Calculated properties

HSE gives wurtzite InSb (P63mc) (+0.75% uniaxial strain along [0001]) a theoretical bandgap energy of 0.29 eV. Measurements on unstrained InSb (ZnS type, F-43m) find a band gap of 0.17 eV (298 K).
HSE predicts that IrGe<sub>2</sub> (I4/mcm) has a theoretical bandgap energy of 0.00 eV.
HSE12 predicts that Cu2Sb-type MnAlGe (+1% (110) biaxial strain) has a theoretical bandgap energy of 0.00 eV. In the lab, unstrained MnAlGe (P4/nmm) shows a band gap of 0 eV (metallic, no gap).
MS2 predicts that SrIr<sub>2</sub>As<sub>2</sub> (I4/mmm) has a theoretical bandgap energy of 0.00 eV.